{"formula": "TiW2C2", "sg": "Immm, No. 71", "xc": "r2SCAN meta-GGA", "lattice parameter a [Å]": 3.015, "lattice constant b [Å]": 4.283, "lattice parameter c [Å]": 9.088, "density ρ [g cm⁻³]": 12.44, "mean nearest-neighbour (NN) spacing [Å]": 2.109}
{"formula": "In5NP2As2", "sg": "R3m", "case": "at 1 GPa", "xc": "r2SCAN meta-GGA", "volumetric strain [%]": -1.405}
{"formula": "Eu2HfZrP4", "sg": "P2/m, No. 10", "xc": "HSE06 hybrid DFT", "remark": "not the ground state", "volume per atom [Å³ per atom]": 22}
{"formula": "HfTi2Au", "sg": "P4/mmm, No. 123", "xc": "HSE06 hybrid DFT", "C13 [GPa]": 103.2, "C33 [GPa]": 175.0, "C44 [GPa]": 97.64, "polycrystalline Poisson's ratio ν (Hill average)": 0.277, "longitudinal wave velocity of the polycrystalline aggregate [km s⁻¹]": 4.568, "polycrystalline transverse sound velocity [km s⁻¹]": 2.538}
{"formula": "SrCa3Ni4C4", "sg": "I-42m, No. 121", "xc": "PET-OMat-S (machine-learned potential)", "VRH shear modulus G [GPa]": 23.56, "Hill-averaged Young's modulus [GPa]": 65.09, "largest normal-mode wavenumber at the simulation cell's Brillouin-zone center [cm⁻¹]": 804.6, "energy relative to the composition-weighted average of CaNiC and SrNiC in their P42/mmc forms [meV/atom]": 6.444, "polycrystalline Poisson's ratio ν (Hill average)": 0.382}
{"formula": "Sr2Ca4TeSeS4", "sg": "C2, No. 5", "xc": "r2SCAN meta-GGA", "density ρ [g cm⁻³]": 3.481, "mean nearest-neighbour (NN) spacing [Å]": 2.913, "lattice parameter a [Å]": 7.324, "lattice constant b [Å]": 12.68, "lattice parameter c [Å]": 7.319, "conventional-cell β [degrees]": 109.7}
{"formula": "Li3Ga", "sg": "Fm-3m, No. 225", "xc": "DFT-LDA", "near-Fermi-level density of states (DOS, window half-width ≈ 0.2 eV) [states/eV per atom]": 0.383, "⟨v_F⟩ [10⁵ m/s]": 8.260}
{"formula": "zinc-blende BP", "sg": "F-43m", "case": "-3% biaxial strain in the (110) plane", "xc": "DFT (PBEsol)", "volume per atom [Å³ per atom]": 11, "measured": "unstrained BP (F-43m): volume 11.77 Å³/atom (diffraction)"}
{"formula": "ZrSi2", "sg": "Cmcm", "case": "at 12 GPa", "xc": "r2SCAN meta-GGA", "lowest zone-center optical phonon frequency (negative if imaginary) [cm⁻¹]": 179.3}
{"formula": "ScAuCo4", "sg": "F-43m", "xc": "r2SCAN meta-GGA", "density ρ [g cm⁻³]": 9.924, "mean nearest-neighbour (NN) spacing [Å]": 2.546, "lattice parameter a [Å]": 6.838, "average nearest-neighbor distance at the 16-coordinate Au site [Å]": 2.868}
{"formula": "CuHg2AlTe4", "sg": "Cm", "xc": "DFT (PBEsol)", "heat of formation [eV per atom]": -0.2}
{"formula": "YLuH4", "sg": "P4/nmm, No. 129", "case": "m/n superlattice, m = 2, n = 2", "xc": "DFT (PBEsol)", "calculated band-gap energy [eV]": 0.0}